Simulation summary

We ran r²SCAN on spinel Na2WO4 and found that its theoretical minimum direct band gap is 5.74 eV.
When TaFeAs4 (space group Cm) is calculated with GGA-PBE, the max. atomic moment is 1.33 μB, the μ0M is 0.00 T, the spin polarization ratio at the Fermi energy (absolute value) is 0.0 % and the energy of the lowest non-ferromagnetic order relative to the ferromagnetic state is -15 meV per magnetic atom.
When dolomite-type MgSn(BO3)2 is calculated with HSE, the theoretical band gap Eg is 5.84 eV.
We ran r²SCAN on SrZnSbAs (space group Pnma) and found that its volume is 25.4 Å^3/atom.
We ran r²SCAN on KCuS (space group Pnma) and found that its magnetization M is 0.00 μB/atom.
We ran GGA-PBE on daubréelite (FeCr2S4) and found that its formation enthalpy is -0.63 eV per atom. Experimentally, FeCr2S4 (Fd-3m) has a formation enthalpy of -488.4 kJ/mol (powder, 298.15 K, solid-state galvanic cell EMF).
We ran r2SCAN+U on LuFe2HfO6 (space group P1) and found that its magnetization M is 0.00 μB/atom.
When Fe3O4 (space group I41/amd) (u: 7.2, double counting: following, kelvin: 600) is calculated with PBEsol+DMFT at 600 K with U = 7.2 eV and no U on the anions, paramagnetic, the maximum persistent local moment μ_loc (one Cartesian component, paramagnetic DMFT) is 4.7 μB and the highest DMFT-calculated instantaneous local moment along the quantization axis is 4.70 μB.
When CrNbO4 (space group I41md) is calculated with GGA-PBE, the theoretical minimum direct band gap is 1.11 eV. Measurements on CrNbO4 (alloy, P42/mnm) find a band gap of 2.39 eV (UV-vis diffuse reflectance).
We ran r²SCAN on RbNiAlF7 (space group P4mm) and found that its max. atomic moment is 0.98 μB, its μ0M is 0.09 T, its spin polarization ratio at the Fermi energy (absolute value) is 100 % and its energy of the lowest non-ferromagnetic order relative to the ferromagnetic state is -0.1 meV per magnetic atom.
We ran r²SCAN on Mg2Rh2Zn3Pb (space group P63/mmc) and found that its shear modulus G is 15 GPa and its E-modulus is 41 GPa.
We ran r²SCAN on YbAs2O4Cl (space group P21/c) (remark: the magnetic order is undecided) and found that its max. atomic moment is 0.88 μB, its μ0M is 0.00 T, its spin polarization ratio at the Fermi energy (absolute value) is 0.0 % and its energy of the lowest non-ferromagnetic order relative to the ferromagnetic state is -1 meV per magnetic atom.